Nb3TiC2N2 in I4/mmm, neutral nitrogen self-interstitial (N_{i}), supercell of 32 atoms; r2SCAN; displacement d_max of the most displaced host atom 0.449 Å
AgW6 in R-3; mTASK; electronic density of states near the Fermi level (within about 0.2 eV) 0.475 states/eV per atom
Ti3TaNb2Ru6 in P-3m1, (10-10) surface, 3.8 Å film; HISS; workfunction 3.99 eV
(100) Cu4Mg2Ca surface in I4/mcm, slab thickness = 7.7 Å; LDA (remark: doubtful); electronic density of states near the Fermi level (within about 0.2 eV) 0.342 states/eV per atom
(110) In2Te surface in C2/m, slab thickness = 12.4 Å; PBEsol+D3(BJ) (remark: doubtful: it includes the strain energy of another functional's geometry); γ_surf 0.65 J m-2
SrPd2InSn, (100) film, about 9 Å thick (on the ordered crystal's own axes), with Si for the outermost Sn; HSEsol; theoretical E_gap 0.00 eV
RuFeK2O6 in R3m; rSCAN; electronic density of states near the Fermi level (within about 0.4 eV) 0.222 states/eV per atom; spin polarization ratio near the Fermi energy 7.06 %; largest local spin magnetic moment μ_spin 1.699 Bohr magnetons
Rh3MnHf4 in P4/mmm; rev-vdW-DF2; electronic density of states near the Fermi level (within about 0.4 eV) 0.692 states/eV per atom
TaBiBa2O6 in R-3, arsenic-for-bismuth substitution (As_{Bi}), 1 out of 7; PBEsol (remark: doubtful: the cell isn't fully relaxed); theoretical maximum bandgap in the neighbourhood of the Fermi energy 2.599 eV; theoretical HOMO-LUMO energy gap ΔEHL 2.599 eV [experimental value: TaBiBa2O6 (R-3): band gap 3.2 eV (film, 40 nm, optical absorption)]
(0001) Pt3Mn surface in P6_3/mmc, slab thickness = 4.5 Å; HSE06; workfunction 5.09 eV
(101) MoHf4Ge3 surface in I4/mcm, slab thickness = 9.3 Å; r2SCAN; electronic density of states near the Fermi level (within about 0.2 eV) 0.610 states/eV per atom
β-As2Te3 in R-3m, sheet, 2 layers; r2SCAN+D3(BJ); E_vac − E_VBM 4.87 eV
tetragonal spinel Cr2NiO4, platinum-for-nickel substitution (Pt_{Ni}), 1 out of 4; PBEsol; avg. dopant–NN distance (4 neighbors) 2.092 Å
Sc9Al3N2 in P-3m1, neutral Sc vacancy (13-fold site), 28-atom cell, from the pure elements; mBEEF (remark: doubtful: it includes the strain energy of another functional's geometry); E_form 1.76 eV
(11-20) ordered Ga0.6Al0.4P0.2Sb0.8 surface in R3m, slab thickness = 4.2 Å; HSE06 (remark: doubtful: it includes the strain energy of another functional's geometry); γ_surf 0.44 J m-2
(100) GaCuSrN surface in P4/nmm, slab thickness = 3.7 Å; r2SCAN+SOC (remark: doubtful); electronic density of states near the Fermi level (within about 0.2 eV) 0.287 states/eV per atom
MnYMg14 in P-6m2, neutral missing magnesium atom (V_{Mg}) (next to 10 Mg and 2 Y), supercell of 32 atoms; PBEsol+DMFT; largest long-lived d-shell local moment in the paramagnetic state 3.393 Bohr magnetons; max. instantaneous d moment 3.497 Bohr magnetons
NbTiGe in I4/mmm, tin-for-niobium substitution (Sn_{Nb}), 1 out of 10; PBEsol; ΔE_sub 1.49 eV
D022 Al3V, zinc-for-vanadium substitution (Zn_{V}), 1 out of 9; r2SCAN; lattice parameter a 3.781 Å; unit cell dimension c 8.175 Å; avg. dopant–NN distance (12 neighbors) 2.782 Å; relative change in volume per atom 1.143 %
Sn2Hg3RbCsS8 in P1; MACE-MPA-0 (machine-learned potential) (remark: doubtful: it relaxed to a cell whose proportions differ from the given one's by over 8%); cell volume per atom 33.2 Å³ per atom
In7Te10 in R32, titanium-for-indium substitution (Ti_{In}) (site 1 of 3), 1 out of 14; r2SCAN (remark: doubtful: the run may have ended in a false, metastable or unconverged electronic or spin state); theoretical maximum bandgap in the neighbourhood of the Fermi energy 0.699 eV; theoretical HOMO-LUMO energy gap ΔEHL 0.000 eV
Al3Pt2 in P-3m1; HSEsol; electronic density of states near the Fermi level (within about 0.4 eV) 0.173 states/eV per atom
(010) ordered Sc0.25In0.25Ga0.5N surface in C2/m, slab thickness = 6.3 Å; r2SCAN; EA 3.95 eV
PdZrHfMg in P4mm; r2SCAN; formation enthalpy -0.41 eV/atom